Simulation summary

Task: estimate the HSE06 result for FeCuBr2I2 in C2, No. 5.
Answer: lattice constant a 8.901 Å, lattice constant b 11.07 Å, lattice constant c 6.171 Å, density 4.015 g/cm³, mean distance to the nearest neighbour 2.451 Å and β of the conventional cell 133.5 °

Task: estimate the PBEsol result for Ru4IrCo in P3m1.
Answer: lattice constant a 2.679 Å, lattice constant c 12.56 Å, density 13.94 g/cm³, mean distance to the nearest neighbour 2.577 Å, shortest distance from Co to its first shell of neighbours 2.522 Å and longest distance from Co to its first shell of neighbours 2.679 Å

Q: What does r²SCAN+D3(BJ) give for C8H10N2 in P21/c?
A: The lattice constant a is 6.498 Å, the lattice constant b is 6.753 Å, the lattice constant c is 8.753 Å, the density is 1.296 g/cm³, the mean distance to the nearest neighbour is 1.105 Å and the β of the conventional cell is 116.5 °.

Q: What does HSE06 give for CuAuAl2Te4 in I-4 (at 2 GPa)?
A: The lattice constant a is 6.087 Å, the lattice constant c is 11.98 Å, the density is 6.169 g/cm³, the mean distance to the nearest neighbour is 2.598 Å and the mean distance from the Te site to its 4 nearest neighbours is 2.623 Å.

Q: What does HSE06 give for wurtzite ZnTe (-2% uniaxial strain along [11-20])?
A: The lattice constant a is 4.337 Å, the lattice constant c is 7.150 Å, the density is 5.582 g/cm³, the mean distance to the nearest neighbour is 2.645 Å, the shortest distance from Te to its first shell of neighbours is 2.645 Å and the longest distance from Te to its first shell of neighbours is 2.662 Å.
In the lab, unstrained ZnTe (P63mc) shows a = 4.27, c = 6.99 Å (diffraction). In the lab, unstrained ZnTe (zincblende, F-43m) shows a density of 5.65 g/cm³ (300 K).

Q: What does r2SCAN give for RuYbO3 in Pnma, No. 62?
A: The lattice constant a is 5.715 Å, the lattice constant b is 7.583 Å, the lattice constant c is 5.193 Å, the density is 9.508 g/cm³ and the mean distance to the nearest neighbour is 2.068 Å.

Task: estimate the r2SCAN result for CoFe2ScC in P4/mmm, No. 123.
Answer: lattice constant a 3.891 Å, lattice constant c 3.923 Å, density 6.362 g/cm³ and mean distance to the nearest neighbour 2.110 Å

Task: estimate the r2SCAN result for ZnIr2YLa in Pmmn, No. 59 (at 1.5 GPa).
Answer: lattice constant a 5.879 Å, lattice constant b 8.424 Å, lattice constant c 8.374 Å, density 10.85 g/cm³, mean distance to the nearest neighbour 2.723 Å and shortest distance from Ir to its first shell of neighbours 2.544 Å